Calculated properties

Ti-W-Al compound TiW2Al5 (P4/mmm, tetragonal), uniaxially strained by +1% along [110] / r2SCAN / a 3.889 Å / c 8.053 Å / density 7.503 g/cc / average nearest-neighbor distance 2.737 Å / minimum first-shell distance around Ti 2.737 Å / first-shell Ti bond distance (max.) 2.802 Å
Ta-Nb-Co-Mo compound TaNbCo4Mo2 (P-4m2, tetragonal) / r2SCAN / a 4.227 Å / c 5.976 Å / density 10.91 g/cc / average nearest-neighbor distance 2.581 Å
Ir-Rh-Ni compound Ir7RhNi2 (P3m1, trigonal) / r2SCAN / a 2.710 Å / c 21.32 Å / density 19.17 g/cc / average nearest-neighbor distance 2.627 Å / minimum first-shell distance around Ni 2.547 Å / first-shell Ni bond distance (max.) 2.710 Å
Ti-Ta-Cu-Pt compound TiTaCu5Pt (Pmm2, orthorhombic), -1.2% isotropic strain within the (001) plane / r2SCAN / a 2.642 Å / unit-cell edge length b 4.344 Å / c 9.370 Å / density 11.45 g/cc / average nearest-neighbor distance 2.617 Å / minimum first-shell distance around Ta 2.642 Å
cadmium zinc oxide Cd4ZnO5 (R3m, rhombohedral), pressurized to 8 GPa / r2SCAN / a 3.402 Å / c 43.54 Å / density 6.792 g/cc / average nearest-neighbor distance 2.080 Å
RuPt2NiAl4 (Cmmm) / r2SCAN / a 5.739 Å / unit-cell edge length b 12.15 Å / c 3.071 Å / density 10.20 g/cc / average nearest-neighbor distance 2.554 Å
tin carbide SnC (P63mc, hexagonal), uniaxially strained by -0.8% along [11-20] / r2SCAN / a 3.568 Å / c 11.68 Å / density 6.779 g/cc / average nearest-neighbor distance 2.179 Å / minimum first-shell distance around Sn 2.178 Å / first-shell Sn bond distance (max.) 2.191 Å
HfS3Se5Zr3 (Cm, monoclinic) / r²SCAN+D3(BJ) / a 25.18 Å / unit-cell edge length b 3.735 Å / c 6.452 Å / density 5.334 g/cc / average nearest-neighbor distance 2.602 Å / lattice angle β of the conventional cell 104.6 deg
Li2CaAg2As2 (R-3m) / r2SCAN / a 4.445 Å / c 23.07 Å / density 5.293 g/cc / average nearest-neighbor distance 2.688 Å
Cs2H2SSe (P1, triclinic) / PBEsol / a 4.894 Å / unit-cell edge length b 5.379 Å / c 7.254 Å / density 3.386 g/cc / average nearest-neighbor distance 2.011 Å
yttrium scandium nitride YSc4N5 (R-3m, rhombohedral), uniaxially strained by +1% along [1-100] / r2SCAN / a 3.268 Å / c 39.69 Å / density 4.624 g/cc / average nearest-neighbor distance 2.285 Å / minimum first-shell distance around Sc 2.275 Å / first-shell Sc bond distance (max.) 2.296 Å
molybdenum sulfide Mo2S3 (P21/m, monoclinic) / r2SCAN / a 6.141 Å / unit-cell edge length b 3.205 Å / c 8.699 Å / density 5.729 g/cc / average nearest-neighbor distance 2.383 Å / lattice angle β of the conventional cell 102.8 deg [expt.: density = 5.91 g/cm³ (monoclinic)]
AgC4P3 (Ima2, orthorhombic) / r²SCAN+D3(BJ) / a 8.252 Å / unit-cell edge length b 11.44 Å / c 6.763 Å / density 2.588 g/cc / average nearest-neighbor distance 1.590 Å
titanium ruthenium nickel silicide Ti2RuNi2Si5 (P4/mmm, tetragonal) / r2SCAN / a 2.843 Å / c 15.71 Å / density 5.947 g/cc / average nearest-neighbor distance 2.517 Å
Ta-V-Fe compound Ta2VFe3 (R-3m, rhombohedral), +1.5% isotropic strain within the (0001) plane / PBEsol / a 4.940 Å / c 11.15 Å / density 12.27 g/cc / average nearest-neighbor distance 2.465 Å / minimum first-shell distance around V 2.342 Å / first-shell V bond distance (max.) 2.342 Å
ScMn2Ga4 (I4/mmm) / r2SCAN / a 6.459 Å / c 5.225 Å / density 6.607 g/cc / average nearest-neighbor distance 2.607 Å
Mn-Cu-Al compound Mn4Cu3Al (Immm, orthorhombic), pressurized to 3 GPa / r2SCAN / a 3.961 Å / unit-cell edge length b 4.016 Å / c 11.22 Å / density 8.135 g/cc / average nearest-neighbor distance 2.340 Å / minimum first-shell distance around Mn 2.278 Å
HfSnS2Te2 (P-3m1), -1% biaxial strain in the (0001) plane / r²SCAN+D3(BJ) / a 3.760 Å / c 12.73 Å / density 6.566 g/cc / average nearest-neighbor distance 2.722 Å / minimum first-shell distance around Te 2.842 Å / first-shell Te bond distance (max.) 2.842 Å
HgZnSeTe (R3m) / PBEsol / a 4.321 Å / c 21.05 Å / density 6.919 g/cc / average nearest-neighbor distance 2.541 Å
C10H5ClO3 (P-1, triclinic), pressurized to 4 GPa / r²SCAN+D3(BJ) / a 3.508 Å / unit-cell edge length b 5.527 Å / c 17.89 Å / density 2.018 g/cc / average nearest-neighbor distance 1.213 Å / minimum first-shell distance around Cl 1.727 Å
barium iridium oxide Ba3IrO6 (C2/m, monoclinic), -2.4% isotropic strain within the (010) plane / HSE06 / a 10.22 Å / unit-cell edge length b 6.231 Å / c 6.147 Å / density 7.109 g/cc / average nearest-neighbor distance 2.132 Å / minimum first-shell distance around Ir 1.913 Å
C26H18Se2 (P-1, triclinic), pressurized to 4 GPa / HSE06+D3 / a 9.554 Å / unit-cell edge length b 9.903 Å / c 10.02 Å / density 2.006 g/cc / average nearest-neighbor distance 1.167 Å / minimum first-shell distance around H 1.075 Å [expt.: C26H18Se2 (P-1): a = 10.598, b = 11.575, c = 9.947 Å (single crystal, 292.2 K, single-crystal X-ray diffraction, on the paper's own axes)]
β-tridymite O2Si (P63/mmc, hexagonal) / HSE06 / a 5.231 Å / c 8.537 Å / density 1.973 g/cc / average nearest-neighbor distance 1.601 Å / minimum first-shell distance around Si 1.601 Å / first-shell Si bond distance (max.) 1.601 Å [expt.: a = 5.04, c = 8.25 Å (high tridymite (hexagonal), high-temperature form, called alpha in source), density = 2.2 g/cm³ (high tridymite, given as specific gravity)]
NbAlMo6 (P4/mmm), +1.5% biaxial strain in the (001) plane / r2SCAN / a 4.528 Å / c 6.267 Å / density 8.988 g/cc / average nearest-neighbor distance 2.747 Å / minimum first-shell distance around Al 2.767 Å / first-shell Al bond distance (max.) 2.767 Å